Q: What does rev-vdW-DF2 give for AuO2F6 (P-1) (remark: doubtful: the average over energy may be far from the value at the Fermi level itself, and can even change the other way)?
A: The density of states within about 0.2 eV of the Fermi level is 0.995 states/eV per atom.

Q: What does DFT-PBEsol give for GeHfO$_{4}$ (P2$_{1}$/m)?
A: The electron effective mass is 0.65 m_e.

Q: What does MACE-MPA-0 (machine-learned potential) give for Al (Fm-3m) (+2% biaxial strain in the (001) plane, other dimensions held)?
A: The energy relative to the unstrained cell is 7.119 meV/atom and the mean in-plane stress, positive in tension is 3.327 GPa.

Task: estimate the DFT-PBEsol result for M'-LuTaO$_{4}$ (P2/c).
Answer: calculated smallest direct gap 4.318 eV

Task: estimate the DFT (LDA) result for Nb$_{2}$MnCo$_{3}$ (P6$_{3}$/mmc) (remark: doubtful: the smearing may have much effect on the result).
Answer: magnetic moment 0.00 μB/atom

Q: What does GFN1-xTB (tight binding) give for GeSi$_{2}$ (C2/m) (+3.6% axial strain in the [100] direction)?
A: The lowest optical phonon at the zone centre (negative if imaginary) is 89.55 cm⁻¹.

Task: estimate the DFT-PBE result for D022 TiAl$_{3}$ (-1.6% axial strain in the [110] direction).
Answer: mean transverse strain 0.177 %

Q: What does DFT (r2SCAN) give for CoAl$_{2}$ (P-3m1)?
A: The magnetic moment is 0.28 μB/atom.

Q: What does DFT-PBE give for Au$_{4}$PbBi (F-43m) (biaxially strained by +1.6% in the (001) plane, cell otherwise fixed) (remark: doubtful)?
A: The energy relative to the unstrained cell is 6.046 meV/atom.

Q: What does DFT (LDA) give for CsBa$_{2}$ (P6$_{3}$/mmc)?
A: The density is 3.345 g/cm³ and the lattice constant c is 13.51 Å.

Task: estimate the WC result for In2PAs (P-4m2) (remark: doubtful: the gap is so narrow that the bands may be crossed or inverted).
Answer: calculated smallest direct gap 0.040 eV

Q: What does DFT-PBE give for Ba$_{3}$N (P6$_{3}$/mcm) (+0.5% axial strain in the [0001] direction)?
A: The density of states within about 0.2 eV of the Fermi level is 0.777 states/eV per atom, the energy relative to the unstrained cell is 0.139 meV/atom and the uniaxial stress, positive in tension is 0.247 GPa.

Task: estimate the DFT-PBE result for Cu$_{2}$IrGa (Fm-3m) (under an applied pressure of 20 GPa).
Answer: density of states within about 0.2 eV of the Fermi level 0.412 states/eV per atom and mean Fermi velocity 7.249 10⁵ m/s

Task: estimate the DFT-PBEsol result for PSbO4 (Cmmm).
Answer: volume 10.8 Å³/atom

Q: What does DFT-PBE give for ordered Sn$_{0.5}$GeSi$_{1.5}$N$_{4}$ (Pm) (-2% axial strain in the [001] direction)?
A: The static dielectric constant is 10.3.

Q: What does DFT-PBE give for HfWS$_{5}$ (I4mm)?
A: The formation energy is -0.46 eV/atom.

Q: What does DFT (r2SCAN) give for ordered Hf$_{0.5}$Zr$_{0.5}$C (R-3m) (biaxially strained by +3% in the (0001) plane, cell otherwise fixed)?
A: The density of states within about 0.2 eV of the Fermi level is 0.129 states/eV per atom.

Task: estimate the SCAN result for Sn$_{2}$C$_{3}$ (R3m).
Answer: density of states within about 0.2 eV of the Fermi level 0.143 states/eV per atom

Q: What does DFT (r2SCAN) give for ordered Mg$_{0.5}$Cd$_{0.25}$Zn$_{0.25}$O (P4/mmm)?
A: The elastic constant C13 is 116.2 GPa, the elastic constant C33 is 261.1 GPa, the elastic constant C44 is 96.05 GPa, the Poisson's ratio (Hill average) is 0.278, the longitudinal speed of sound in a polycrystal is 7.017 km/s and the transverse speed of sound in a polycrystal is 3.888 km/s.

Q: What does DFT-PBEsol give for CaCd$_{2}$P$_{2}$ (P-3m1) (+1.6% axial strain in the [11-20] direction)?
A: The lowest optical phonon at the zone centre (negative if imaginary) is 74.80 cm⁻¹.

Q: What does WC give for HfO2 (Pca21)?
A: The calculated smallest direct gap is 4.436 eV.
Experiment gives HfO2 (monoclinic, P21/c) a smallest direct gap of 5.61 eV (powder, 300 K, diffuse reflectance).

Task: estimate the DFT-PBEsol result for ordered Ta$_{0.5}$Nb$_{0.5}$P (Pmm2).
Answer: lattice constant a 3.285 Å, lattice constant b 3.318 Å, lattice constant c 5.692 Å, density 8.988 g/cm³, mean distance to the nearest neighbour 2.519 Å and shortest distance from P to its first shell of neighbours 2.518 Å

Q: What does DFT-PBE give for Pb$_{2}$TiVSe$_{6}$ (Pmm2)?
A: The density of states at the Fermi level is 0.176 states/eV per atom, the spin polarisation near the Fermi level is 64.01 % and the largest spin moment on one atom is 1.127 μB.

Task: estimate the hybrid DFT (HSE06) result for HfS$_{2}$ (P-3m1) (lattice fixed to that of HfSe$_{2}$).
Answer: calculated smallest direct gap 2.875 eV